Compound & Space group & Case & Method & Remark & Result & lab value \\
\hline
Ag$_{2}$In$_{2}$Se$_{3}$S & No. 5 & electrons & r²SCAN with spin–orbit coupling & The undoped crystal's own electrons and holes change the coefficient by 10 μV/K or more up to 10¹⁸ per cm³ at 900 K, and the second set's often at heavier doping and lower temperature too. Those values hang on the gap, and on giving electrons and holes the same relaxation time. r2SCAN usually makes a gap too narrow. HSE06 gives these bands a gap of 1.15 eV & absolute Seebeck coefficient S(T = 900 K) at doping level N = 1e+18 cm⁻³ -312 uV/K; absolute Seebeck coefficient S(T = 900 K) at doping level N = 1e+19 cm⁻³ -181 uV/K; absolute Seebeck coefficient S(T = 900 K) at doping level N = 1e+20 cm⁻³ -68 uV/K & - \\
indium gallium nitride InGa$_{3}$N$_{4}$ & No. 8 & - & r²SCAN with spin–orbit coupling & - & intrinsic Seebeck coefficient at 900 K -627 uV/K & - \\
SrCaZnSbP & No. 36 & - & r²SCAN with spin–orbit coupling & The undoped crystal's own electrons and holes change the coefficient by 10 μV/K or more up to 10¹⁸ per cm³ at 600 K and up to 10¹⁹ at 900 K, and the second set's often at heavier doping and lower temperature too. Those values hang on the gap, and on giving electrons and holes the same relaxation time. r2SCAN usually makes a gap too narrow. HSE06 gives these bands a gap of 0.61 eV & relaxation-time-normalized electrical conductivity of the undoped crystal parallel to the c axis at 300 K 0.0022 ×10¹⁸ per Ω m s; relaxation-time-normalized electrical conductivity of the undoped crystal parallel to the c axis at 600 K 0.14 ×10¹⁸ per Ω m s; relaxation-time-normalized electrical conductivity of the undoped crystal parallel to the c axis at 900 K 0.66 ×10¹⁸ per Ω m s & - \\
Tb$_{5}$O$_{4}$(SeO$_{3}$)$_{2}$Cl$_{3}$ & No. 12 & - & r2SCAN & - & ε$_{∞}$ 3.65; ionic dielectric constant 12.7; optical refractive index 1.91; birefringence 0.122; reflectivity below the band gap 0.098; optical polarizability 36.5 Å³ per formula unit & - \\
CeSe2S & P21/m & - & r²SCAN+rVV10 & - & theoretical direct band gap 0.81 eV & - \\
In2SeS & P3m1 & holes & r²SCAN with spin–orbit coupling & The undoped crystal's own electrons and holes change the coefficient by 10 μV/K or more up to 10¹⁸ per cm³ at 900 K, and the second set's often at heavier doping and lower temperature too. Those values hang on the gap, and on giving electrons and holes the same relaxation time. r2SCAN usually makes a gap too narrow. HSE06 gives these bands a gap of 1.04 eV & maximum PF/τ at 300 K 6.4 ×10¹⁰ W/(m K² s); maximum PF/τ at 600 K 16 ×10¹⁰ W/(m K² s); maximum PF/τ at 900 K 26 ×10¹⁰ W/(m K² s) & - \\
PbBiO(PO$_{4}$) & No. 2 & - & r2SCAN & - & specific heat capacity at constant volume c$_{V}$ (T = 298 K) 0.281 J/g·K & - \\
lanthanum iridium phosphide LaIrP & No. 109 & - & r2SCAN & - & average on-site force constant of La 94 N/m; average on-site force constant of Ir 114 N/m; average on-site force constant of P 138 N/m & - \\
BaSnSi2O6 & Cmcm & - & r2SCAN & - & highest lattice vibrational frequency 1193 cm^-1; maximum ω$_{LO}$(Γ) 1193 cm^-1; average phonon frequency 429 cm^-1; Debye temperature from the first moment of the phonon density of states 823 K; largest phonon DOS gap 84 cm^-1; zero-point vibrational energy (ZPVE) 79.8 meV atom⁻¹ & - \\
N2O4 & P-1 & - & r²SCAN+rVV10 & - & mean atomic volume 12 Å³/atom & N2O4 (P21/c): volume = 13.54 Å³/atom (228 K, diffraction) \\
CsMoO$_{2}$(NO$_{3}$)$_{3}$ & No. 5 & - & r2SCAN & without LO-TO splitting & highest-frequency Γ mode without LO–TO splitting 1630 cm^-1 & - \\
copper niobium vanadium selenide Cu$_{6}$NbVSe$_{8}$ & No. 111 & - & r2SCAN & - & centre of the most intense infrared absorption band 316 cm^-1; absolute infrared intensity of the most intense band 148 km/mol; sum of IR intensities 463 km/mol; highest LO frequency of the IR-active modes 353 cm^-1 & - \\